Sc3CoC4 [Immm] by r2SCAN => formation energy -0.54 eV per atom
SrAuAl2Si (strontium gold aluminum silicide) [#107] by PBE => magnetic moment 0.00 μB per atom
Ni2F5 (nickel fluoride) [#65] by r²SCAN+U => magnetic moment 0.00 μB per atom
B1 Cs1 Na2 O3 [#59] by G0W0 with the Bethe-Salpeter equation (from r²SCAN) => calculated optical gap by G0W0 and the Bethe-Salpeter equation 5.86 eV, energy of the lowest direct exciton by G0W0 and the Bethe-Salpeter equation 5.94 eV, calculated binding energy of the exciton that the optical gap counts 0.78 eV
BaLa2Mn4Si4 [I4/mmm] by r2SCAN => volume 22.0 Å³ per atom
ZnMn2O4 [Fddd] by r²SCAN+U+rVV10 => formation energy -1.97 eV per atom; vs measured: ZnMn2O4 (hetaerolite, I41/amd): formation enthalpy -1337 kJ/mol (298.15 K)
Gd-Mg-Au compound Gd2Mg3Au5 [#87] by PBE => density 10.94 g/cm³, energy above competing phases 16 meV/atom, cohesive energy 3.42 eV/atom, states at Fermi level 0.59 per eV per atom
MnMo5O12 (manganese molybdenum oxide) [#2] by r²SCAN+U => density 5.91 g/cm³, energy above competing phases 27 meV/atom, states at Fermi level 0.11 per eV per atom
Os2WMo2Cl15 (osmium tungsten molybdenum chloride) [#155] by r²SCAN+U+rVV10 => formation energy -0.91 eV per atom
B1 O4 V1 [#141] by a learned potential, Reuss's bound at 300 K, on a structure that the potential relaxed and DFT didn't => Reuss bulk modulus at 300 K by a learned potential 263.8 GPa
Ba3BiMn3N3 (barium bismuth manganese nitride) [#69] by r2SCAN => magnetic moment 0.00 μB per atom
Cs2KCuO2 (cesium potassium copper oxide) [#136] by r2SCAN => volume 25.9 Å³ per atom
perovskite CaOsO3 by r2SCAN => volume 11.5 Å³ per atom
ThNiP2 (thorium nickel phosphide) [#129] by r2SCAN => density 8.26 g/cm³, cohesive energy 5.44 eV/atom, states at Fermi level 0.787 per eV per atom
Ca1 Cl2 O8 [#70], compare: mixture by PBE against the same mixture => energy in PBE above the mixture of its competing phases 175 meV per atom
SrMnCuAs2 [I-4m2] by r2SCAN => volume 20.6 Å³ per atom
Co-Be compound CoBe3 [#139] by r2SCAN => calculated band gap 0.00 eV
NaY2CuTe4 [R3m] by r²SCAN+rVV10 => volume 29.4 Å³ per atom
Ba2Lu2S5 (barium lutetium sulfide) [#63] by r²SCAN+rVV10 => volume 26.3 Å³ per atom
Ca(BH4)2 [P41212] by HSE06 => magnetic moment 0.00 μB per atom
Tl2ThCl6 [P312] by r²SCAN+rVV10 => volume 33.0 Å³ per atom
Mg-Ir-Pt-Zn compound MgIr2Pt2Zn3 [#123] by r2SCAN => shear modulus 77 GPa, Young's modulus 205 GPa
Fe3Ni3Ge2 (iron nickel germanide) [#160] by r2SCAN => calculated band gap 0.00 eV
Cl1 Cr1 Te1 [#156] by r²SCAN+rVV10 => density 4.81 g/cm³, energy above competing phases 19 meV/atom, cohesive energy 3.46 eV/atom
Mn5WO12 (manganese tungsten oxide) [#65] by r2SCAN => largest atomic moment 3.01 μB, magnetisation 0.00 T, size of the spin polarisation at Fermi level 0.0 %, lead of parallel spins over the best other order -19 meV per magnetic atom
CoHfN (cobalt hafnium nitride) [#129] by r2SCAN => shear modulus 148 GPa, Young's modulus 368 GPa
VO (vanadium oxide) [#194] by r²SCAN+U+rVV10 => largest atomic moment 2.10 μB, magnetisation 0.00 T, lead of parallel spins over the best other order -528 meV per magnetic atom
F3 Sb1 [#40] by PBE+D3 => density 4.47 g/cm³; vs measured: density 4.379 g/cm³ (orthorhombic, 294 K)
CaSn2F6 (calcium tin fluoride) [#58] by PBE => density 2.81 g/cm³, energy above competing phases 22 meV/atom, cohesive energy 4.48 eV/atom
Bi2ZrS4 [R-3m] by r²SCAN+rVV10 => density 6.31 g/cm³, energy above competing phases 223 meV/atom, cohesive energy 4.10 eV/atom, states at Fermi level 0.47 per eV per atom
AcPO4 [P6222] by r2SCAN => volume 17.6 Å³ per atom
VFe [P4/nmm] by r2SCAN => magnetic moment 0.00 μB per atom; vs measured: VFe (Pm-3m): saturation moment per atom 0.41 μB (saturation magnetisation)